Calculated properties

At the rev-vdW-DF2 level, InB3P2As2 [P3m1] shows a volume of 15.9 Å³ per atom. At the HSE12 level, CoMn [No. 51] (under an applied pressure of 4 GPa) shows a volume of 9.7 Å³ per atom. At the r2SCAN level, KI$_2$ [No. 166] shows a volume of 56.6 Å³ per atom. At the MACE-MPA-0 (machine-learned potential) level, In$_4$Sb$_3$Bi [No. 215] (biaxially strained by +3% in the (001) plane) shows a volume of 37.5 Å³ per atom. According to r2SCAN, LuAgOS [Cmme] has a volume of 17.1 Å³ per atom. According to SevenNet-0+D3(BJ) (machine-learned potential), CdBa$_2$TeO$_6$ [No. 148] (biaxially strained by +3.6% in the (0001) plane) has a volume of 15.6 Å³ per atom. According to MS0, SnSiGe$_2$ [No. 25] has a volume of 24.9 Å³ per atom. According to r2SCAN, SrAuBi [Cmc21] has a volume of 29.9 Å³ per atom. As measured, SrAuBi (P63/mmc) has a volume of 28.80 Å³/atom (diffraction). At the PBEsol level, Ni2Si [P-62m] shows a volume of 10.7 Å³ per atom. In the lab, Ni2Si (P63/mmc) shows a volume of 10.22 Å³/atom (diffraction). According to PET-OMAD-S (machine-learned potential), Al2CO [I-42d] has a volume of 11.2 Å³ per atom. According to PET-OMAD-S (machine-learned potential), AlZnCuTi [No. 47] has a volume of 14.1 Å³ per atom. According to PET-OMat-S (machine-learned potential), Ru$_3$AgYb$_2$Si$_4$ [No. 21] has a volume of 16.7 Å³ per atom. According to rev-vdW-DF2, 2H-WS2 [P63/mmc] (-3% uniaxial strain along [1-100]) has a volume of 17.7 Å³ per atom. Experimentally, unstrained WS2 (P63/mmc) has a volume of 17.68 Å³/atom (diffraction). According to AM05, AgGaGeS$_4$ (AGGS) [No. 82] has a volume of 22.4 Å³ per atom. At the PET-MAD-S 1.6 (machine-learned potential) level, RhPt$_2$ [No. 139] shows a volume of 14.8 Å³ per atom. At the PET-OMat-S (machine-learned potential) level, Sn$_2$Ag [No. 225] shows a volume of 26.1 Å³ per atom. According to HSE06+D3(BJ), Sn$_2$ZrS$_2$Se$_4$ [No. 156] (ε_[0001] = +1.2%, uniaxial) has a volume of 23.7 Å³ per atom. At the PET-OMAD-S (machine-learned potential) level, TaTi3C2N2 [P3m1] shows a volume of 10.3 Å³ per atom. According to SevenNet-l3i5 (machine-learned potential), Al$_2$Co$_3$Mo [No. 123] has a volume of 12.4 Å³ per atom. According to r2SCAN, Co$_3$Si [No. 194] (ε_[0001] = -2.4%, uniaxial) has a volume of 10.0 Å³ per atom. According to SCAN0, SnSi$_7$ [No. 146] (biaxially strained by +3% in the (0001) plane) has a volume of 20.1 Å³ per atom. According to r²SCAN+SOC, Sn$_2$PtBaSi [No. 107] has a volume of 24.4 Å³ per atom. At the r2SCAN level, VHfGe [No. 129] shows a volume of 16.4 Å³ per atom. At the PBEsol level, Ga$_3$Co$_4$Ge [No. 123] (ε_[110] = +0.5%, uniaxial) shows a volume of 11.6 Å³ per atom. At the LDA level, AlIn$_2$BN$_4$ [No. 38] shows a volume of 11.2 Å³ per atom. According to PET-OMat-S (machine-learned potential), Ba$_4$SSe$_3$ [No. 123] has a volume of 36.5 Å³ per atom. According to SevenNet-0 (machine-learned potential), Al$_2$Ga$_3$TlP$_6$ [No. 156] has a volume of 22.1 Å³ per atom. At the PET-OMat-S+D3(BJ) (machine-learned potential) level, InSBr (indium sulfide bromide) [No. 156] shows a volume of 26.0 Å³ per atom. According to PBEsol, AlIn$_2$NSb$_2$ [No. 119] has a volume of 25.4 Å³ per atom. At the HSE06 level, CuNiRuTa [No. 47] shows a volume of 13.2 Å³ per atom. At the r2SCAN level, CuIrHf [No. 63] (biaxially strained by -1.5% in the (010) plane) shows a volume of 15.9 Å³ per atom. According to r²SCAN+D3(BJ)-ATM+SOC, Pt2CdZn [P4/mmm] has a volume of 15.4 Å³ per atom. Measurements on it find a volume of 15.22 Å³/atom (diffraction).